## MnAu₂Ga (space group Fm3̄m)
PET-OMat-S (machine-learned potential) results
volume: 17 Å³/atom

## RbLi2YCl6 (space group R-3), +5.4% shear strain between [0001] and [1-100]
DFT (r2SCAN) results
E_strain: 1.472 meV/atom
σ_shear: 0.298 GPa

## Mg₃HgO₄ (space group P6̄m2)
BEEF-vdW results
volume: 14 Å³/atom

## tetragonal perovskite strontium hafnate, under biaxial strain of -1.5% in the (110) plane
DFT (r2SCAN) results
volume: 13 Å³/atom

## Ag₂CdSiS₄ (space group Pmn2₁), under biaxial strain of +1.6% in the (010) plane
PET-OMAD-S+D3(BJ) (machine-learned potential) results
E_strain: 2.150 meV/atom
⟨σ_∥⟩ (tension positive): 1.093 GPa

## Li2BiSbSe4 (space group P2/m)
hybrid DFT (HSE06) results
lattice constant a: 6.965 Å
b: 4.067 Å
c: 7.043 Å
mass density: 5.838 g/cc
mean NN distance: 2.833 Å
conventional unit cell angle β: 109.7 deg

## PdCu₂In (space group P4/mmm)
MACE-MPA-0 (machine-learned potential) results
bulk elastic modulus: 119 GPa

## SnZrBr₆ (space group R3̄)
PET-OMAD-S (machine-learned potential) results
volume: 31 Å³/atom

## Zr₂NbRh (space group P4/mmm)
MACE-MPA-0 (machine-learned potential) results
volume: 19 Å³/atom

## PbMg₄Se₅ (space group Imm2)
DFT (r2SCAN) results
volume: 28 Å³/atom

## Ga₃AlN₂Sb₂ (space group R3m)
DFT (PBEsol) results
volume: 18 Å³/atom

## beryllium sulfide (space group P4₂/mnm)
DFT (r2SCAN) results
lattice constant a: 5.912 Å
c: 3.463 Å
mass density: 2.254 g/cc
mean NN distance: 2.088 Å
shortest Be–neighbor distance in the first coordination shell: 2.088 Å
largest Be–ligand distance in the first coordination shell: 2.135 Å
expt.: BeS (cubic, F-43m): density = 2.36 g/cm³ (298 K)

## EuZnSi (space group P63/mmc)
DFT (PBEsol) results
volume: 21 Å³/atom
expt.: volume = 23.02 Å³/atom (diffraction)

## LaScPd₂Ga₂ (space group P3̄m1)
vdW-DF2 results
volume: 22 Å³/atom

## ZnGe₄O₉ (space group C2)
hybrid DFT (HSE06) results
remark: doubtful
directional harmonic mean hole mass ⟨1/m_h*⟩⁻¹: 3.591 mₑ

## pyrochlore lutetium titanate (space group Fd3̄m), [001] axis strained by +1%, remaining dimensions unchanged
hybrid DFT (HSE06) results
calculated E_gap: 4.3 eV

## MgP2 (space group I4122), on the lattice of MgAs2
DFT (PBEsol) results
calculated E_gap: 1.0 eV

## SrCu₂O₂ (space group I4₁/amd)
DFT (r2SCAN) results
highest Γ-point phonon frequency of the simulation cell: 614.6 cm-1

## inverse perovskite Sr₃SnO
DFT (PBEsol) results
remark: without LO-TO splitting
maximum zone-center phonon frequency (no LO-TO splitting): 247 cm-1

## RbCsZn₂P₂ (space group P3̄m1)
hybrid DFT (HSE06) results
lattice constant a: 7.139 Å
b: 4.122 Å
c: 11.28 Å
mass density: 4.114 g/cc
mean NN distance: 2.816 Å
mean separation ⟨d⟩ between phosphorus and its 3 closest neighbors: 2.380 Å

## VSeTe (space group P3m1)
rVV10 results
minimum optical phonon frequency ω_min at the Γ point (imaginary modes negative): 103.2 cm-1

## FeNiP (space group P6̄2m)
SCAN+rVV10 results
DOS near E_F (about ±0.2 eV): 0.630 states/eV per atom
near-E_F spin polarization: -37.08 %
maximum atom-resolved spin moment: 2.235 μ_B

## TaPt₈ (space group I4/mmm), [100] axis strained uniaxially by -0.8%
PET-OMat-S (machine-learned potential) results
volume: 16 Å³/atom

## CsYS₂O₈ (space group P3̄m1)
DFT (PBEsol) results
calculated smallest valence-to-conduction band gap at the same k-point: 5.320 eV